Calculated properties

| crystal | symmetry | case | functional | remark | result | experimental value |
|---|---|---|---|---|---|---|
| perovskite CdSnO$_3$ | - | Ga substitutional on Sn (GaSn), on 1 of 8 sublattice sites | HSE06 | - | calculated widest gap near the Fermi level 2.077 eV; calculated gap between filled and empty levels 0.368 eV; net spin moment of the cell 1 μB; largest spin moment on one atom 0.247 μB | undoped CdSnO3 (Pnma): band gap = 3.0 eV (powder) |
| (010)-oriented marcasite-type OsTe$_2$ surface | - | 6.4 Å slab | r2SCAN | - | ionization potential 4.96 eV | - |
| (110)-oriented Sr$_2$Mn$_2$SnO$_8$ surface | C2/m | 15.5 Å slab | HISS | - | net magnetic moment 0.46 μB per atom | - |
| GaSF | - | free-standing 2D crystal | HSE12s | doubtful | ionization potential 7.95 eV | - |
| Ti$_3$Cu$_6$Al | Amm2 | - | GAM | - | density of states within about 0.4 eV of the Fermi level 0.701 states/eV per atom; spin polarisation near the Fermi level 0.25 %; largest spin moment on one atom 0.329 μB | - |
| HgZn7S6Se2 | P3m1 | - | HSE06 | - | calculated widest gap near the Fermi level 2.053 eV; calculated gap between filled and empty levels 2.053 eV | - |
| (001)-oriented Hf$_2$CoNi$_6$ surface | C2/m | 17.8 Å slab | HISS | - | net magnetic moment 0.42 μB per atom | - |
| (010)-oriented RbCl$_2$F surface | Cm | 11.5 Å slab | r2SCAN | - | surface energy 0.13 J/m² | - |